Task: estimate the SCAN+rVV10 result for hexagonal Br1 H1 I1 Y1 in P6_3mc (at a pressure of 2 GPa).
Answer: theoretical band gap 3.42 eV

Task: estimate the DFT-PBEsol result for trigonal In3 Ni1 Pd2 in P-3m1 (with the lattice vectors of Pd2PtIn3).
Answer: wavenumber of the lowest-lying optical phonon at the Brillouin zone centre (negative if imaginary) 44.63 cm^-1

Task: estimate the DFT-PBEsol result for tetragonal Ga1 La1 Mg1 Pd2 in I-4m2.
Answer: bulk resistivity at room temperature 28.5 micro-ohm cm

Q: What does r²SCAN+D3(BJ) give for NaGeAs in P3m1?
A: The cell volume per atom is 23.0 Å3/atom.

Q: What does optB86b-vdW give for hexagonal Hf1 Se1 in P6_3/mmc?
A: The near-Fermi-level density of states (DOS, window half-width ≈ 0.2 eV) is 0.288 states/eV per atom and the average vF is 5.255 10⁵ m/s.

Task: estimate the PET-OMat-S (machine-learned potential) result for orthorhombic La2 Nb3 Rh4 Ta1 in C222 (remark: without LO-TO splitting).
Answer: maximum zone-center phonon frequency (no LO-TO splitting) 249 cm^-1

Q: What does DFT-HSE06 give for hexagonal Ag1 Mg1 Sb1 in P6_3mc?
A: The theoretical band gap is 0.00 eV.
Experimentally, Ag1 Mg1 Sb1 (I-4c2) has a band gap of 0.16 eV (estimate from experiment).

Q: What does DFT-PBEsol give for tetragonal Ag1 Al2 Cu1 Se4 in I-42m?
A: The cell volume per atom is 22.7 Å3/atom.

Q: What does PBEsol+D3(BJ) give for tetragonal Ge1 O4 Sn1 in I-4m2?
A: The formation enthalpy is -1.70 eV per atom.

Task: estimate the DFT (LDA) result for orthorhombic Cu1 Ir2 Rh2 Ru1 W2 in C222 (remark: doubtful: it includes the strain energy of another functional's geometry).
Answer: formation enthalpy -0.15 eV per atom

Q: What does AM05 give for MoPt in Pmma (+1% uniaxial strain along [001])?
A: The near-Fermi-level density of states (DOS, window half-width ≈ 0.2 eV) is 0.720 states/eV per atom, the average vF is 3.776 10⁵ m/s, the strain energy is 1.935 meV/atom and the applied uniaxial stress (σ > 0 for tension) is 4.344 GPa.

Task: estimate the PET-OMat-S (machine-learned potential) result for Ga3AlP2Sb2 in Amm2.
Answer: cell volume per atom 25.2 Å3/atom

Q: What does DFT-PBEsol give for cubic Mg1 Ni2 Ta1 in Fm-3m (with the lattice vectors of MgTaRu2)?
A: The near-Fermi-level density of states (DOS, window half-width ≈ 0.2 eV) is 0.924 states/eV per atom, the average vF is 3.087 10⁵ m/s and the largest single-site spin moment (m_max) is 0.000 Bohr magnetons.

Task: estimate the DFT (LDA) result for wurtzite BeO in P63mc (-1% biaxial strain in the (10-10) plane).
Answer: strain energy 2.211 meV/atom and avg. in-plane stress (+ = tension) -5.392 GPa

Task: estimate the r²SCAN+rVV10 result for monoclinic Ba2 Co3 Cu2 Ir1 in Pm.
Answer: near-Fermi-level density of states (DOS, window half-width ≈ 0.4 eV) 0.601 states/eV per atom, near-EF spin polarization -28.77 % and largest single-site spin moment (m_max) 1.807 Bohr magnetons

Task: estimate the DFT (LDA) result for orthorhombic As3 Ga1 In4 P2 in Imm2.
Answer: cell volume per atom 25.4 Å3/atom